Computed values

GGA-PBEsol predicts that Hf4AlPb [I422] has a calculated band gap Eg of 0.00 eV. HSEsol gives LiNO3 [R-3c] a V/N of 9.3 Å³ per atom. vdW-DF-cx gives cesium zirconium chloride [P-3m1] (+1% uniaxial strain along [1-100]) an elastic strain energy of 0.157 meV atom⁻¹ and a tension-positive uniaxial stress of 0.275 GPa. GGA-PBEsol gives BaSrPH [P63mc] a conduction-band effective mass of 1.60 m₀. AM05+U gives sodium hafnate [C2/c] (remark: doubtful) a harmonic mean of the directional hole effective masses of 2.958 m₀. optB88-vdW predicts that tantalum tetratelluride [P4/mcc] has a V/N of 30.9 Å³ per atom. Measurements on TaTe4 (P4cc) find a volume of 28.89 Å³/atom (diffraction). DFT-LDA predicts that Hg3ZnTe4 [Amm2] (at 2 GPa) has a V/N of 31.0 Å³ per atom. HSE gives Sc4GaN5 [R-3m] a formation energy of -1.68 eV per atom. HSE predicts that TaNb3Mn2 [Fmm2] has a formation energy of 0.35 eV per atom. WC gives TaVWRu [P4mm] (-4.5% uniaxial strain along [110]) a calculated band gap Eg of 0.00 eV. RPA@r2SCAN gives NbNi2 [Fd-3m] a formation energy of -0.15 eV per atom. r²SCAN gives YAP (yttrium orthoaluminate) a V/N of 10.2 Å³ per atom. Measurements on YAlO3 (P63/mmc) find a volume of 12.34 Å³/atom (diffraction). GGA-PBEsol gives VCr3W2 [Amm2] a V/N of 13.0 Å³ per atom. PET-OMat-S (machine-learned potential) predicts that LaScAsTe [R3m] has a formation energy of -1.43 eV per atom. r²SCAN predicts that Sn5SiGe2 [Cm] has a formation energy of 0.09 eV per atom. GGA-PBEsol gives In2SnS [I-42d] a formation energy of -0.19 eV per atom.